- BiScS3 (P21/m), temperature: 300: HSE06+D3 lattice thermal conductivity along c at 300 K by the Boltzmann equation in HSE06 1.82 W/(m K)
- As₂Se₃ (P2₁/c), temperature: 300: HSE06+D3 lattice thermal conductivity along c at 300 K by the Boltzmann equation in HSE06 3.48 W/(m K); vs experimental value: As2Se3 (phase not stated): thermal conductivity 1.4 W/(m K) (polycrystal, 300 K, approximate value)
- MgCrO4 (Cmcm), temperature: 300: HSE06 lattice thermal conductivity along c at 300 K by the Boltzmann equation in HSE06 5.57 W/(m K)
- ordered Hf₀.₅Zr₀.₅O₂ (P2₁/c), temperature: 300: HSE06 lattice thermal conductivity along c at 300 K by the Boltzmann equation in HSE06 15.97 W/(m K)
- half-Heusler LaPdBi, temperature: 300: HSE06 lattice thermal conductivity along c at 300 K by the Boltzmann equation in HSE06 3.44 W/(m K)
- ordered InAs₀.₂₅P₀.₇₅ (I-42m), temperature: 300: HSE06 lattice thermal conductivity along c at 300 K by the Boltzmann equation in HSE06 45.32 W/(m K)
- MgZn₂S₃ (Cmc2₁), temperature: 300: HSE06 lattice thermal conductivity along c at 300 K by the Boltzmann equation in HSE06 16.65 W/(m K)
- HP-clinoenstatite MgSiO₃, temperature: 300: HSE06 lattice thermal conductivity along c at 300 K by the Boltzmann equation in HSE06 13.33 W/(m K); vs experimental value: MgSiO3 (enstatite, Pbca): thermal conductivity 4.34 W/(m K) (293 K)
- Al₅Sb₃Te₃ (Pmm2), temperature: 300: HSE06 lattice thermal conductivity along c at 300 K by the Boltzmann equation in HSE06 6.96 W/(m K)
- La₂TeS₂ (P-3m1), temperature: 300: HSE06+D3 lattice thermal conductivity along c at 300 K by the Boltzmann equation in HSE06 7.13 W/(m K)
- trirutile ZnTa₂O₆, temperature: 300: HSE06 lattice thermal conductivity along c at 300 K by the Boltzmann equation in HSE06 3.79 W/(m K)
- Ca2YbO3 (P-3m1), temperature: 300: HSE06 lattice thermal conductivity along c at 300 K by the Boltzmann equation in HSE06 5.09 W/(m K)
- iridarsenite (IrAs₂), temperature: 300: HSE06 lattice thermal conductivity along c at 300 K by the Boltzmann equation in HSE06 39.74 W/(m K)
- chalcopyrite CuGaTe₂, temperature: 300: HSE06 lattice thermal conductivity along c at 300 K by the Boltzmann equation in HSE06 10.26 W/(m K); vs experimental value: thermal conductivity 5.5 W/(m K) (polycrystal, 97% dense, 300 K, absolute steady-state method)
- Cu₂GeSeS₂ (Imm2), temperature: 300: HSE06 lattice thermal conductivity along c at 300 K by the Boltzmann equation in HSE06 2.96 W/(m K)
- Cu₂CdSiSeS₃ (Cm), temperature: 300: HSE06 lattice thermal conductivity along c at 300 K by the Boltzmann equation in HSE06 3.53 W/(m K)